## Sr2PtO4 in I41/acd, No. 142
r2SCAN results
second-order elastic constant C11: 198 GPa
second-order elastic constant C12: 127 GPa
second-order elastic constant C13: 79.3 GPa
second-order elastic constant C33: 253 GPa
second-order elastic constant C44: 5.8 GPa
second-order elastic constant C66: 96.0 GPa

## BaTeF6 in Fdd2, No. 43
r2SCAN shifted to the HSE06 gap results
na(589 nm): 1.61
nb(589 nm): 1.62
nc(589 nm): 1.59

## MgZn2-type TmRu2
r2SCAN results
K0: 187 GPa

## Ag3Sc3AlSe8 in R-3m, No. 166
r2SCAN results
principal component of the electric field gradient at the aluminum site: -0.49 ×10²¹ V/m²
aluminum electric field gradient (EFG) asymmetry parameter: 0.00
absolute value of eQV_zz/h at the aluminum nucleus: 1.73 MHz
Al NQR frequency ν_NQR (highest line): 0.519 MHz

## Co3Ga in I4/mmm, No. 139
r2SCAN results
avg. Bader vol. (Co): 11.5 Å³
avg. Bader vol. (Ga): 11.9 Å³

## C14H14Cl2FeN3O3 in P-1
r2SCAN+rVV10 results
electron mass 13° off the [1−10] direction: 37 mₑ

## KLi3U2Se6 in C2/m, No. 12
r2SCAN+rVV10 results
Se 4p-band center vs. EF (occupied states): -2.67 eV

## FrPbBi in Imm2, No. 44
r2SCAN+rVV10 results
energy above the hull (EAH): 0.0 meV per atom
calculated density: 8.13 g/cm3
SOC-corrected formation energy: -0.403 eV/atom

## AlCrWO6 in P-31c, No. 163
r2SCAN+U results
absolute value of eQV_zz/h at the oxygen nucleus: 2.83 MHz
O NQR frequency ν_NQR (highest line): 0.773 MHz

## Sn3WO6 in C2/c, No. 15
r2SCAN+rVV10 shifted to the HSE06 gap results
theoretical E_onset − Eg: 0.08 eV
direct absorption onset at α = 10 μm⁻¹: 3.11 eV
α at 589 nm (direct transitions only): 0.00 per μm
ideal solar cell efficiency for a 0.5 μm thick absorber with direct absorption only: 7.9 %

## BaMgF4 in Cmc21
HSE06 results
theoretical smallest direct gap: 9.33 eV
theoretical Eg^SOC: 9.31 eV
experiment: optical gap 9.5 eV (absorption onset from transmission and excitation spectra)

## α-La3Al11
r2SCAN results
free-carrier plasma energy without interband screening: 3.59 eV
smallest principal Drude plasma energy ħω_p: 3.41 eV
energy of the lowest-lying plasmon: 13.76 eV
localized surface plasmon resonance quality factor −ε1/ε2 at 633 nm: 0.27
solar-weighted absorptance of an optically thick sample: 33 %
daylight transmission at 10 nm thickness: 16 %

## CsRbGeTeS2 in C2/m, No. 12
r2SCAN+rVV10 shifted to the HSE06 gap results
theoretical E_onset − Eg: 0.32 eV
direct absorption onset at α = 10 μm⁻¹: 3.63 eV
α at 589 nm (direct transitions only): 0.00 per μm
ideal solar cell efficiency for a 0.5 μm thick absorber with direct absorption only: 5.5 %

## Yb2AmNbO6 in Pc, No. 7
r2SCAN results
bulk resistivity times mean free path along the axis where the product is largest: 415 ×10⁻¹⁶ Ω m²
degree of spin polarization of the current: 100 %

## PtGeO4 in C2/m, No. 12
r2SCAN+rVV10 results
principal component of the electric field gradient at the germanium site: 7.22 ×10²¹ V/m²
germanium electric field gradient (EFG) asymmetry parameter: 0.32
absolute value of eQV_zz/h at the germanium nucleus: 34.2 MHz
Ge NQR frequency ν_NQR (highest line): 5.65 MHz

## ZrFeCoSi2 in I-4m2, No. 119
r2SCAN results
Si 3p PDOS per atom integrated over occupied states: 3.0
Si 3p-band center vs. EF (occupied states): -3.98 eV

## Sr2Mg2GeSi in P-6m2, No. 187
r2SCAN results
energy spacing of the two uppermost valence bands: 0.00 eV

## RbMnUS3 in Cmcm
r2SCAN+rVV10 results
theoretical band gap: 0.00 eV

## Sc3AgC in Pm-3m, No. 221
r2SCAN results
ε2^inter(3 eV): 12
ε2^inter(5 eV): 7.3

## Cs2Bi2SnS6 in C2/m, No. 12
r2SCAN+rVV10 results
absolute value of eQV_zz/h at the bismuth nucleus: 35.9 MHz
Bi NQR frequency ν_NQR (highest line): 5.81 MHz
principal component of the electric field gradient at the tin site: -2.40 ×10²¹ V/m²
tin electric field gradient (EFG) asymmetry parameter: 0.27

## Pd5Au2Al in I4/mmm
r2SCAN results
enthalpy of formation: -0.37 eV/atom

## Ti6IrSe2 in P-62m
r2SCAN results
average Ti Bader charge: 1.04 e
average Ir Bader charge: -2.77 e
average Se Bader charge: -1.73 e

## HfCoC in P-62m
r2SCAN results
G-modulus: 146 GPa
Young's modulus (Y): 366 GPa
Poisson's coefficient ν: 0.26
calculated density: 12.4 g/cm3
incompressibility K: 251 GPa
universal anisotropic index: 0.10

## Ba2Au3Zn6 in P-62m
r2SCAN results
avg. Bader vol. (Ba): 25.6 Å³
avg. Bader vol. (Au): 28.1 Å³
avg. Bader vol. (Zn): 18.1 Å³